## CaWO4 (space group I41/amd), F substituting for O, 1 in 24
r2SCAN0 results
remark: doubtful: differences from other cells or methods may come from unequal k-meshes, smearings or other settings
largest spin moment on one atom: 0.337 μB

## monoclinic Ta<sub>2</sub>VO<sub>6</sub>(0 1 0) (space group C2/m), film thickness 3.7 Å
PBEsol results
largest spin moment on one atom: 1.746 μB

## Cr2Ga2Se3S3 (space group Cm)
PBE0-1/3 results
largest spin moment on one atom: 3.135 μB

## tetragonal Y<sub>2</sub>O<sub>2</sub>BrI (space group P4mm), Te replacing Br, substituted fraction x = 1/4
r2SCAN+D3(BJ) results
remark: doubtful: differences from other cells or methods may come from unequal k-meshes, smearings or other settings
largest spin moment on one atom: 0.645 μB

## trigonal TiPt<sub>4</sub>Se<sub>8</sub>Te<sub>2</sub> (space group P3m1)
HSE06+D3(BJ) results
largest spin moment on one atom: 0.095 μB

## trigonal U<sub>2</sub>PN<sub>2</sub>(10-11) (space group P-3m1), film thickness 11.6 Å
PBEsol+SOC results
remark: doubtful
largest spin moment on one atom: 1.454 μB
largest orbital moment on one atom, in size: 1.769 μB

## tetragonal MnFe<sub>2</sub>F<sub>8</sub>(1 0 1) (space group I-42m), film thickness 4.3 Å
HISS results
remark: not the ground state
largest spin moment on one atom: 4.408 μB

## orthorhombic beryllium silicon nitride (space group Pna2<sub>1</sub>), Re replacing Si, substituted fraction x = 1/8
r2SCAN results
remark: doubtful: two programs disagree under PBEsol
largest spin moment on one atom: 0.486 μB

## cubic strontium aluminum niobate (space group Fm-3m), Zn replacing Al, substituted fraction x = 1/4
r2SCAN+D3(BJ) results
largest spin moment on one atom: 0.178 μB

## rhombohedral Sr<sub>3</sub>NiIrO<sub>6</sub> (space group R-3c)
r2SCAN results
largest spin moment on one atom: 1.655 μB
experiment: ordered moment = 1.5 μB (rhombohedral chain structure (K4CdCl6-type), for Ni, 2 K, neutron powder diffraction)

## monoclinic K<sub>2</sub>VBr<sub>6</sub>(0 0 1) (space group C2/m), film thickness 5.9 Å
r2SCAN results
largest spin moment on one atom: 1.087 μB

## tetragonal chromium oxide trifluoride (space group P4<sub>1</sub>)
rVV10 results
largest spin moment on one atom: 0.972 μB

## cubic Cs<sub>2</sub>KCrBr<sub>6</sub>(1 1 0) (space group Fm-3m), film thickness 15.7 Å
r2SCAN+rVV10 results
largest spin moment on one atom: 2.947 μB

## monoclinic Ba<sub>2</sub>CoB<sub>2</sub>O<sub>6</sub>(1 0 0) (space group C2/m), film thickness 4.2 Å
PBEsol results
remark: not the ground state
largest spin moment on one atom: 2.451 μB

## lanarkite-type dilead molybdate, H replacing O (site 3 of 4), substituted fraction x = 1/20
r2SCAN+rVV10 results
remark: doubtful: differences from other cells or methods may come from unequal k-meshes, smearings or other settings
largest spin moment on one atom: 0.397 μB

## hexagonal americium(III) chloride(0001) (space group P6<sub>3</sub>/m), film thickness 6.2 Å
PBEsol+U results
largest spin moment on one atom: 6.316 μB

## cubic Mg<sub>26</sub>MnSe<sub>27</sub> (space group F-43m)
PBEsol+U results
largest spin moment on one atom: 4.556 μB

## monoclinic CaMnCl4 (space group P2/m), 2D sheet, 2L
BEEF-vdW results
largest spin moment on one atom: 4.493 μB

## trigonal magnesium orthosilicate (space group P-3m1), Ta replacing Mg (site 1 of 2), substituted fraction x = 1/8
r2SCAN results
remark: doubtful: two programs disagree under PBEsol
largest spin moment on one atom: 1.597 μB

## monoclinic Na<sub>2</sub>Li<sub>2</sub>NpO<sub>5</sub>(0 1 0) (space group Cm), film thickness 9.0 Å
HSE12s results
largest spin moment on one atom: 1.062 μB

## triclinic NiCO<sub>5</sub> (space group P1), neutral native O interstitial, calculated in a cell of 35 atoms
DD-r2SCANH results
largest spin moment on one atom: 1.658 μB

## monoclinic CoFCl (space group P2<sub>1</sub>/m), sheet, 1-layer
PBEsol+SOC results
largest spin moment on one atom: 2.576 μB
largest orbital moment on one atom, in size: 0.229 μB

## MnNiF6 (space group R-3), (11-20) surface, 12.4 Å film
r2SCAN+rVV10 results
largest spin moment on one atom: 2.832 μB

## rhombohedral In<sub>3</sub>FeIr<sub>4</sub>O<sub>14</sub> (space group R-3m)
HSE06 results
remark: doubtful
largest spin moment on one atom: 4.157 μB